Computed values

[GW (G₀W₀@PBE)] Ga3AlP2As2 (Cm, monoclinic): calculated energy band gap = 1.85 eV
[PW91] hexagonal ReB2 (P63/mmc, hexagonal): atomic volume = 9.2 Å³ per atom; vs experimental value: volume = 9.08 Å³/atom (diffraction)
[rigid-ion Morse (force field)] Zr2TiSiO8 (Cmmm), -1% uniaxial strain along [100]: E(ε) − E(0) = 1.061 meV atom⁻¹, uniaxial normal stress (compression negative) = -3.113 GPa
[GGA-PBE] baddeleyite-type TiO2: calculated energy band gap = 2.35 eV; vs experimental value: TiO2 (anatase, I41/amd): band gap = 3.2 eV (bulk value)
[MACE-MPA-0 (machine-learned potential)] CaAg2GeO4 (I-42m, tetragonal), +0.8% strain applied along the [100] axis: E(ε) − E(0) = 0.126 meV atom⁻¹, uniaxial normal stress (compression negative) = 0.316 GPa
[GGA-PBE] Hf2ZrTi2N5 (Cm, monoclinic), -2.4% biaxial strain parallel to (010): atomic volume = 10.6 Å³ per atom
[GGA-PBEsol] Ba2CoMoO6 (Fm-3m, cubic), -2% biaxial strain parallel to (001): calculated energy band gap = 0.00 eV
[GGA-PBEsol] ZrSiCSn (Pmm2, orthorhombic): E_f = 0.31 eV per atom
[GGA-PBE] ScInAl2N4 (P4/mmm, tetragonal) (remark: doubtful): mh* (harmonic average over directions) = 0.481 m₀
[MACE-MPA-0 (machine-learned potential)] KLuS2 (R-3m, rhombohedral), P = 0.5 GPa: lowest zone-centre optic mode frequency (negative when imaginary) = 95.35 cm⁻¹
[GGA-PBE] LaIrIn5 (P4/mmm): mean density of states in a window of roughly ±0.2 eV centred on EF = 0.325 states/eV per atom
[GGA-PBEsol] tetragonal WSi2 (I4/mmm), -1.2% biaxial strain in the (001) plane: lowest zone-centre optic mode frequency (negative when imaginary) = 276.2 cm⁻¹
[GGA-PBEsol] KVS2 (R3m): E_f = -1.05 eV per atom
[GGA-PBEsol] CuP2 (P21/c, monoclinic), +2.4% strain applied along the [010] axis: effective mass of electrons = 0.73 m₀
[rev-vdW-DF2] AsSbSe3, two-dimensional (2D) nanosheet: calculated energy band gap = 0.69 eV
[optB88-vdW] Ga2Al3As5 (R3m, rhombohedral): atomic volume = 23.8 Å³ per atom